Q: What does LC-ωPBE give for Y-CsSnI3 (based on the r²SCAN-rVV10 crystal structure)?
A: The calculated electronic band gap is 6.89 eV.

Q: What does HSE06 hybrid DFT give for half-Heusler TiPtSn (space group F-43m)?
A: The calculated electronic band gap is 1.32 eV.

Q: What does PBE0 give for Rb2ZrF6 (space group P-3m1, #164)?
A: The calculated electronic band gap is 10.00 eV.

Q: What does vdW-DF-cx give for γ-WO3?
A: The calculated electronic band gap is 1.79 eV.
Experimentally, it has a band gap of 2.8 eV (n-type).

Q: What does G₀W₀@PBE give for AgTe (space group Pnma) (on the r2SCAN+rVV10 structure)?
A: The calculated electronic band gap is 0.64 eV.
Experimentally, it has a band gap of 0.73 eV (orthorhombic).

Task: estimate the PBE+U result for alpha-NaVO3.
Answer: calculated electronic band gap 3.29 eV
In experiments on NaVO3 (C2/c), the band gap is 3.1 eV (powder, 295 K, diffuse reflectance).

Task: estimate the AM05 result for CuN3 (space group I4_1/a, #88) (remark: it relaxed far from the starting structure).
Answer: calculated electronic band gap 2.82 eV
When CuN3 (I41/a) is measured, the band gap is 4.17 eV.

Task: estimate the HSE06 hybrid DFT result for Na2Ti3O7 (space group P2_1/m, #11).
Answer: calculated electronic band gap 4.88 eV
When Na2Ti3O7 (P21/m) is measured, the optical gap is 3.7 eV (pristine, undoped, UV-vis diffuse reflectance).

Task: estimate the HSE06 hybrid DFT result for Tl4CdI6 (space group P4/mnc) (on the r2SCAN+rVV10 structure).
Answer: calculated electronic band gap 2.63 eV
When it is measured, the band gap is 2.8 eV.

Task: estimate the LAK result for Tl2Cu2SnS4 (space group Ibam, #72).
Answer: calculated electronic band gap 0.71 eV
Measurements on it find a band gap of 1.4 eV (powder).

Task: estimate the LAK result for cooperite (PtS) (geometry optimized with r2SCAN).
Answer: calculated electronic band gap 0.98 eV
In the lab, it shows an optical gap of 0.8 eV (298 K).

Task: estimate the r2SCAN+D3 result for AgPd(IO3)3 (space group P-1, #2).
Answer: calculated electronic band gap 1.85 eV